crystal & symmetry & system & method & result & experiment \\
\hline
LiAgGa2Se4 & I-4 & - & r2SCAN & length of lattice vector a 5.949 Å; lattice parameter c 10.90 Å & - \\
GeO2 & I4/m & V substituting for Ge, 8.33% V & r2SCAN & length of lattice vector a 9.763 Å; lattice parameter c 2.875 Å; average distance from the impurity site to the 6 nearest atoms 1.926 Å; volume change per atom 0.591 % & - \\
Ti8Ir2Ga intermetallic & C2/m & - & r2SCAN & length of lattice vector a 13.10 Å; b-axis lattice constant 4.439 Å; lattice parameter c 6.911 Å; volumetric mass density 7.985 g/cm³; average nearest-neighbour interatomic distance 2.647 Å; lattice angle β of the conventional cell 119.9 deg & - \\
copper indium gallium telluride (Cu2InGaTe4) & I-42m & substitutional germanium impurity at the gallium site, 1 in 4 & r2SCAN & length of lattice vector a 6.165 Å; lattice parameter c 12.22 Å; average distance from the impurity site to the 4 nearest atoms 2.753 Å; volume change per atom 0.883 % & - \\
orthorhombic silver gallium sulfide & - & - & HSE06 & length of lattice vector a 6.673 Å; b-axis lattice constant 8.076 Å; lattice parameter c 6.488 Å; volumetric mass density 4.592 g/cm³; average nearest-neighbour interatomic distance 2.350 Å; mean S–neighbor distance (4 nearest neighbors) 2.430 Å & AgGaS2 (Pna21): a = 6.577, b = 8.066, c = 6.451 Å (nanostructure, powder XRD, on the paper's own axes); AgGaS2 (chalcopyrite, I-42d): density = 4.72 g/cm³ (X-ray) \\
BaSr8As6 & R-3 & Sb substituting for As, 16.7% Sb & PBEsol & length of lattice vector a 9.160 Å; lattice parameter c 20.50 Å; average distance from the impurity site to the 8 nearest atoms 3.363 Å; volume change per atom 3.120 % & - \\
ScZr4Co5 intermetallic & P4/mmm & - & r2SCAN & length of lattice vector a 3.200 Å; lattice parameter c 15.99 Å; volumetric mass density 7.146 g/cm³; average nearest-neighbour interatomic distance 2.753 Å; shortest interatomic distance 2.721 Å & - \\
Mn2IrNi3Ga2 intermetallic & P-4m2 & - & PBEsol & length of lattice vector a 3.824 Å; lattice parameter c 6.650 Å & - \\